According to SevenNet-l3i5 (machine-learned potential), cubic cobalt selenide Co$_5$Se$_8$ [F-43m] has a volume per atom of 18.5 Å³/atom.

According to r²SCAN, orthorhombic Sc$_4$CuAg$_5$ intermetallic [Cmmm] has a volume per atom of 18.6 Å³/atom.

At the HSE06 level, In3AlGaP2As3 [Pm] shows a volume per atom of 25.1 Å³/atom.

According to r²SCAN+D3(BJ), monoclinic ordered Sb$_2$Te$_{0.5}$Se$_{2.5}$ [Cm] has a volume per atom of 28.1 Å³/atom.

At the GGA-PBEsol level, monoclinic Ir$_4$AlIn$_2$Sn$_3$ intermetallic [P2/m] shows a volume per atom of 18.6 Å³/atom.

According to MACE-MPA-0 (machine-learned potential), orthorhombic Ge1 In2 S1 Te2 [Fmm2] has a volume per atom of 27.9 Å³/atom.

According to r²SCAN, monoclinic As3 Hf1 Ni4 P1 Ti1 Zr1 [Pm] has a volume per atom of 15.1 Å³/atom.

According to r²SCAN, BaCaCu8P4 [C2/m] has a volume per atom of 16.4 Å³/atom.

According to GGA-PBEsol, Nb5Co6Pt [Immm] has a volume per atom of 13.6 Å³/atom.

At the PET-OMat-S (machine-learned potential) level, rhombohedral hafnium tantalum antimonide Hf$_3$TaSb$_4$ [R3] shows a volume per atom of 21.7 Å³/atom.

At the vdW-DF3-opt2 level, Nb2Ni [P4/nmm] shows a volume per atom of 15.4 Å³/atom.

At the GGA-PBEsol level, triclinic Ag2 Ba1 S2 Se1 Sn1 Te1 [P1] shows a volume per atom of 27.1 Å³/atom.

According to r²SCAN, triclinic C1 Cr1 Re1 Sc2 Si2 [P1] has a volume per atom of 14.8 Å³/atom.

At the HSE06 level, NiAg2Cu3Ir [Cm] shows a volume per atom of 13.7 Å³/atom.

According to PET-OMAD-S+D3(BJ) (machine-learned potential), monoclinic ordered Hf$_{0.75}$Zr$_{0.25}$S$_2$ [Cm] has a volume per atom of 20.6 Å³/atom.

At the SOGGA level, tetragonal Co2 Cu2 Ga1 In1 Ti2 [P-4m2] shows a volume per atom of 13.1 Å³/atom.

According to GGA-PBEsol, Mg4La4Bi3SbO2 [Amm2] has a volume per atom of 23.7 Å³/atom.

According to SevenNet-0 (machine-learned potential), trigonal strontium tin selenide SrSn$_2$Se$_3$ [P-3m1] has a volume per atom of 29.2 Å³/atom.

At the SevenNet-0 (machine-learned potential) level, monoclinic La$_3$Ni$_7$Cu$_2$ intermetallic [C2/m] shows a volume per atom of 15.6 Å³/atom.

In the lab, SnSe2 (P-3m1) shows a volume of 25.64 Å³/atom (diffraction). At the MACE-MPA-0+D3(BJ) (machine-learned potential) level, monoclinic tin(IV) selenide [C2/m] shows a volume per atom of 25.9 Å³/atom.

As measured, KZrF5 (P-1) has a volume of 13.64 Å³/atom (293 K, diffraction). At the r²SCAN level, KZrF5 [Immm] shows a volume per atom of 20.2 Å³/atom.

According to LDA, In2Ga2PSb3 [Amm2] has a volume per atom of 28.5 Å³/atom.

According to GGA-PBEsol, monoclinic Zr$_2$Ta$_2$NbFe intermetallic [C2/m] has a volume per atom of 18.1 Å³/atom.

At the r²SCAN level, orthorhombic ordered Ta$_{0.8}$Nb$_{0.2}$W [Cmmm] shows a volume per atom of 16.8 Å³/atom.

According to GGA-PBEsol, orthorhombic barium oxide BaO$_3$ [Aea2] has a volume per atom of 16.3 Å³/atom.

According to GGA-PBEsol, AlIn3NPAs2 [Pmm2] has a volume per atom of 22.5 Å³/atom.

According to MACE-MPA-0 (machine-learned potential), monoclinic calcium yttrium lutetium oxide Ca$_2$YLu$_3$O$_8$ [Cm] has a volume per atom of 13.7 Å³/atom.

According to GGA-PBEsol, tetragonal potassium gold sulfide KAuS$_2$ [P4/mbm] has a volume per atom of 24.2 Å³/atom.

At the GGA-PBEsol level, monoclinic Pd$_7$Sn$_4$Pb$_4$ intermetallic [Pm] shows a volume per atom of 20.7 Å³/atom.

At the r²SCAN level, hexagonal Ba2 Br3 I3 Pb1 [P-62m] shows a volume per atom of 35.9 Å³/atom.

According to GGA-PBEsol, monoclinic Ag5 As2 Na1 S8 [Pm] has a volume per atom of 22.4 Å³/atom.

According to r²SCAN, SrIn2N2 [P63/mmc] has a volume per atom of 17.6 Å³/atom.